At the r2SCAN level, an Al_Ga center in tetragonal BaMgZnGa2 intermetallic (I-4m2) (10% Al) shows an a-axis lattice constant of 4.592 Å, a unit cell dimension c of 11.29 Å, an average of the 5 shortest interatomic distances from the doping site of 2.742 Å and a ΔV_atom/V_atom of 0.531 %.
At the PBEsol level, the (11-20) surface of Ce2In (P63/mmc) (8.1 Å film) shows a surface energy σ of 0.94 J/m2.
At the r2SCAN level, Se substituting for Nb in palmierite-type Ba3Nb2O8 (R-3m) (1 in 4) shows a maximum site-projected spin moment of 0.221 μ_B.
According to PBEsol+DMFT, a trigonal RuLaSbO6(11-20) slab (P312) (5.3 Å film) has a largest local d moment surviving at long times in the paramagnet of 1.311 μ_B and a maximum instantaneous local moment of a d shell of 1.967 μ_B.
According to HSE06, orthorhombic Ti2FePtN (titanium iron platinum nitride) (Cmmm) has a total magnetic moment per atom of 0.47 μB/atom.
According to HSE06, an As_P center (next to 3 Al and 1 Ga) in triclinic AlGa2PSb2 (P1) (1 in 6) (remark: doubtful: it includes the strain energy of another functional's geometry) has a substitution energy of -0.06 eV.
According to vdW-DF2, the (100) surface of monoclinic Ru2Ir3Co2 intermetallic (C2/m) (4.3 Å film) (remark: doubtful: it includes the strain energy of another functional's geometry) has a surface energy σ of 2.05 J/m2.
At the r2SCAN level, a Si_Ga center (site 3 of 4) in rhombohedral AlGa4N2P3 (R3m) (1 in 12) shows an electronic DOS in a window of about ±0.4 eV centered on the Fermi energy of 0.116 states/eV per atom.
According to r2SCAN, Ba2SrAg3O6 (C2/m) has an enthalpy of formation of -1.63 eV per atom.
At the HSE06 level, InB5P3As3 (Cm) shows an electronic DOS in a window of about ±0.4 eV centered on the Fermi energy of 0.094 states/eV per atom.
At the r2SCAN level, a Zn_Au center in tetragonal LaAu2Ge2 (lanthanum gold germanide) (I4/mmm) (1 in 10) shows an a-axis lattice constant of 4.445 Å, a unit cell dimension c of 10.53 Å, an average of the 4 shortest interatomic distances from the doping site of 2.603 Å and a ΔV_atom/V_atom of -0.599 %.
Experimentally, LiGeSe2 (P-1) has a band gap of 2.08 eV (UV-visible-NIR diffuse reflectance). At the DSH level, triclinic LiGeSe2 (P-1) shows a calculated widest gap in the density of states around E_F of 2.601 eV and a calculated gap between the highest occupied and lowest unoccupied levels of 2.601 eV.
According to r2SCAN, La substituting for Y (site 1 of 4) in Y6ScInN8 (P2/m) (1 in 12) has an a-axis lattice constant of 5.964 Å, a lattice parameter b of 3.433 Å, a unit cell dimension c of 11.29 Å, an average of the 6 shortest interatomic distances from the doping site of 2.495 Å and a ΔV_atom/V_atom of 1.803 %.
According to r2SCAN-L, orthorhombic Ta2Ti3WRu6 intermetallic (Immm) (remark: doubtful: it includes the strain energy of another functional's geometry) has a formation energy referenced to the Immm phases of Ta5WRu6 and Ti5WRu6 of 37.75 meV/atom.
According to HSE06, trigonal BaCaZn2Sn2 intermetallic (P-3m1) has a calculated band gap of 0.00 eV.
At the HSE06 level, a Re_Pt center in rhombohedral PtTe (platinum telluride) (R-3m) (1 in 14) shows an electronic DOS in a window of about ±0.4 eV centered on the Fermi energy of 0.378 states/eV per atom.